First-principles data

Sc4As3Se (Cmmm)
functional: HSE06
Debye temperature derived from elastic moduli: 435.7 K

rhombohedral lanthanum gallate, P = 5 GPa
functional: PET-OMat-S (machine-learned potential)
V/N: 11.8 A^3/atom
lab value: LaGaO3 (R-3c) at ambient pressure: volume 11.91 Å³/atom (diffraction)

Sr2SnO2S2 (C2/m)
functional: r2SCAN
V/N: 20.0 A^3/atom

Bi5SbO8S (P1)
functional: r2SCAN
remark: doubtful
effective mass of electrons: 0.55 m_e

CoPdAg2In (P3m1)
functional: PBEsol+SOC
computed band gap: 0.00 eV

Au3Ga2B (Pmm2)
functional: HSE06
computed band gap: 0.00 eV

YAlN2 (P3m1), -1.5% biaxial (10-10) strain at constant perpendicular cell length
functional: r2SCAN
E(ε) − E(0): 7.100 meV/atom
mean biaxial stress (tension positive): -5.215 GPa

Ag4Zn2InGa (Cmmm), uniaxial strain ∥ [001]: +1.5%
functional: rMS-RPBEl
remark: doubtful: it relaxed to a cell whose proportions differ from the given one's by over 8%
V/N: 17.0 A^3/atom

HfTi3P2 (I4mm)
functional: MACE-MPA-0 (machine-learned potential)
E_form: -1.07 eV/atom

Fe3Ge (Pm-3n)
functional: PBEsol
V/N: 11.7 A^3/atom
lab value: Fe3Ge (P63/mmc): volume 12.21 Å³/atom (diffraction)

Al2B3N5 (Imm2), biaxial ε∥ = -1%, (001) plane
functional: r2SCAN
lattice parameter a: 2.732 Å
lattice constant b: 13.59 Å
lattice parameter c: 4.027 Å
ρ_calc: 3.476 g/cm³
average nearest-neighbor distance ⟨dNN⟩: 1.631 Å
shortest Al–X distance (X in the first shell): 1.820 Å

CaAgO2 (P4/mmm)
functional: LDA
V/N: 12.6 A^3/atom